Computed values

crystal	symmetry	case	method	remark	result	lab value
rhombohedral GaInP<sub>2</sub>(11-20) slab	R-3m	6.0 Å thin film	MACE-MPA-0 (machine-learned potential)	-	surface energy σ 0.57 J/m2	-
trigonal AlFeCu<sub>2</sub>O<sub>4</sub>(11-20) slab	P-3m1	7.0 Å thin film	rigid-ion Morse (force field)	-	surface energy σ 1.68 J/m2	-
cubic CuRuYLa(110) slab	F-43m	9.8 Å thin film	DFT-HSE06	-	calculated band gap 0.00 eV	-
rhombohedral PrBa<sub>2</sub>SbO<sub>6</sub>	R-3	-	DFT-r2SCAN	-	maximum local spin moment 1.837 μB	-
monoclinic Ni<sub>5</sub>Pt<sub>2</sub>Fe<sub>2</sub>	C2/m	-	EAM (force field)	-	lowest ω<sub>opt</sub>(Γ) (< 0 if imaginary) 65.30 cm-1	-
lacunar spinel V4GaSe8	F-43m	-	r2SCAN+D3(BJ)	-	net spin moment 0.39 μ_B/atom	V4GaSe8 (rhombohedral lacunar spinel, R3m): saturation moment per atom 0.06462 μB (single crystal, in a saturating field, SQUID magnetometry)
tetragonal CrBr<sub>2</sub>	P4<sub>2</sub>/mnm	-	TM	doubtful: it includes the strain energy of another functional's geometry	formation energy from the elements -0.81 eV atom⁻¹	CrBr2 (monoclinic, C2/m): formation enthalpy -302.1 kJ/mol, or -1.044 eV/atom (298 K)
tetragonal PdRuSc<sub>2</sub>(110) slab	P4/mmm	9.1 Å thin film	DFT-PBEsol	-	surface energy σ 1.88 J/m2	-
PdCu2Sn2	P-6m2	Zn substituting for Pd, 1 in 6	DFT-r2SCAN	-	substitutional energy 1.82 eV	-
Cu2NiO3	Pmmn	-	DFT-r2SCAN	not the ground state	near-Fermi-level density of states (DOS, window half-width ≈ 0.4 eV) 0.380 states/eV per atom; spin polarization ratio near the Fermi energy 10.45 %; maximum local spin moment 1.607 μB	-
tetragonal Co<sub>4</sub>Fe(110) slab	I4/m	4.4 Å thin film	DFT-r2SCAN	-	net spin moment 2.12 μ_B/atom	-
MoRh	P4/mmm	-	DFT-PBEsol	-	calculated band gap 0.00 eV	MoRh (phase not stated): band gap 0 eV (a metal, no gap)
trigonal Ga<sub>3</sub>In<sub>3</sub>N<sub>5</sub>As	P3m1	P incorporated on the N sublattice (site 2 of 5), sublattice concentration 1/20	PBEsol+D3	doubtful: it includes the strain energy of another functional's geometry	substitutional energy 1.50 eV	-
tetragonal NpYH<sub>4</sub>	P4/mmm	-	DFT (LDA)	-	V/N 11.2 Å³/atom	-
orthorhombic In<sub>6</sub>Mg<sub>2</sub>Sr	Immm	-	DFT-r2SCAN	-	near-Fermi-level density of states (DOS, window half-width ≈ 0.2 eV) 0.325 states/eV per atom	-
WZ AlAs	-	-	PBE0	-	calculated band gap 3.03 eV	AlAs (F-43m): band gap 2.16 eV (approximate)